Calculated properties

Calculations on rhombohedral Ba₂N (R-3m, no. 166) with linear response in r²SCAN yield an electron-phonon coupling λ of 0.407.

Calculations on Cu2ZnGeTeS3 (P1) (temperature: 600, bands: hse06, carriers: electrons, doping: 19) with AMSET without the carriers' screening of phonons (r²SCAN's bands fitted to HSE06's, with spin-orbit coupling) yield a Seebeck coefficient with 10¹⁹ electrons per cm³ at 600 K by AMSET of -254 μV/K, a peak power factor with electrons at 600 K by AMSET of 12.9 μW/(cm K²), a peak power factor with electrons at 600 K by AMSET along the best axis of 14.9 μW/(cm K²), a ratio of the best axis's peak power factor with electrons at 600 K by AMSET to the worst axis's at that doping of 1.3 and a peak figure of merit with electrons at 600 K for an assumed lattice of 0.54.

With r²SCAN, for the best-conducting or the mean polarisation, we obtain for orthorhombic ScGe₂ (Cmcm, no. 63) (remark: above a zero of ε1 at 2.31 eV that is too damped to count) an energy of the lowest plasmon for the best-conducting or the mean polarisation of 16.67 eV.

Calculations on Ca2Ni3O8 (C2/m) with DD-r²SCANH yield an excess of the least direct gap over the band gap by DD-r2SCANH of 0.26 eV.

With HSE06, we obtain for chalcopyrite InAgSe₂ (temperature: 300) a lattice thermal conductivity along c at 300 K by the Boltzmann equation in HSE06 of 1.55 W/(m K). In the lab, it shows a thermal conductivity of 0.99 W/(m K) (polycrystal, 300 K).

With r²SCAN, we obtain for orthorhombic Cu₂SiO₃ (Cmc2₁, no. 36) a lattice thermal conductivity along a at 300 K by the Boltzmann equation in r2SCAN of 4.79 W/(m K), a lattice thermal conductivity along b at 300 K by the Boltzmann equation in r2SCAN of 2.82 W/(m K), a lattice thermal conductivity along c at 300 K by the Boltzmann equation in r2SCAN of 3.59 W/(m K), a free path beyond which half of the heat is carried at 300 K by the Boltzmann equation in r2SCAN of 5.9 nm, a mean lattice thermal conductivity with one isotope of each element at 300 K by the Boltzmann equation in r2SCAN of 3.75 W/(m K) and a share of the heat-carrying phonons' scattering that is by four-phonon collisions at 300 K by the Boltzmann equation in r2SCAN of 19.7 %.

With r²SCAN, we obtain for SrCe2N3 (P63/mmc) (remark: the magnetic order is undecided) a largest atomic moment of 0.42 μB, a magnetisation of 0.00 T, a size of the spin polarisation at Fermi level of 0.00 % and a lead of parallel spins over the best other order of 0.0 meV per magnetic atom.

With r²SCAN+rVV10, we obtain for orthorhombic GaYS₃ (Cmc2₁, no. 36) a bulk modulus of 35 GPa.